KNaMg2H2F4 (Immm) by r2SCAN+rVV10 -> net magnetic moment μ 0.00 μ_B/atom
CdZnSb4 (P21/c), temperature: 300 by Boltzmann equation in PET-MAD, on a structure that the potential relaxed and DFT didn't -> off-diagonal share of the lattice thermal conductivity at 300 K in an MLIP-based BTE calculation 2.22 %, four-phonon scattering rate normalized to the total rate for heat-carrying phonons at 300 K (BTE with MLP force constants) 11.5 %, mean free path above which phonons carry half of the heat at 300 K (Boltzmann transport, machine-learned potential) 157.7 nm, κ_ph(300 K) along a from Boltzmann transport with a machine-learned force field 4.32 W/mK, BTE-calculated LTC along the b axis at 300 K using a machine-learning force field (MLFF) 4.06 W/mK, lattice thermal conductivity along the c axis at 300 K (BTE, MLIP) 5.46 W/mK
SnP2O6 (R-3) by r2SCAN -> bulk modulus K 58 GPa
(0001)-oriented InTbF4 surface (P3m1, no. 156) by r2SCAN (remark: may be polar) -> γ_surf 1.49 J/m²
ordered Ba0.5Ca0.5SnTeO6 (P-3, no. 147) by HSE06 -> computed electronic band gap 4.65 eV
BeSiB2O6 (Fdd2) by r2SCAN -> bulk modulus K 162 GPa
Ca2N (R-3m, no. 166) by vdW-DF3-opt2 -> average volume per atom 23.1 Å³ per atom; vs measured: volume 24.02 Å³/atom (298 K, diffraction)
AlZr4N3 (P63/mmc), (10-12) surface by PBEsol -> work function 3.11 eV
ordered SnTe0.2S0.8 (Cmc21, no. 36), temperature: 300 by r2SCAN+rVV10 -> lattice thermal conductivity along [001] at 300 K obtained by solving the BTE with r2SCAN force constants 1.27 W/mK
ScYSiO5 (C2/c, no. 15) by first-order quasi-harmonic phonons in HSE06 (with r2SCAN's k-mesh correction) -> mean atomic volume at 300 K from the HSE06 hybrid functional with lattice vibrations included 12.55 Å³ per atom, proportion of the positive thermal expansion contribution cancelled by negative-Grüneisen phonons at 300 K in HSE06 7 %
CdBiI2 (P-3m1, no. 164), temperature: 300 by Boltzmann equation in r2SCAN+rVV10 -> isotropic average of the lattice thermal conductivity tensor at 300 K (Boltzmann transport, r2SCAN meta-GGA) 0.92 W/mK, worst-direction phonon thermal conductivity k_ph at 300 K (Boltzmann transport, r2SCAN) 0.25 W/mK, lattice thermal conductivity anisotropy ratio κ_max/κ_min at 300 K (BTE, r2SCAN) 4.94, r2SCAN BTE mode-averaged phonon linewidth normalized by frequency at 300 K 5.50 %, Wigner coherence term as a fraction of the total lattice thermal conductivity at 300 K (r2SCAN, Boltzmann transport) 8.00 %
Al2MnSb2Te (P3m1, no. 156) by r2SCAN+rVV10 -> bulk modulus K 52 GPa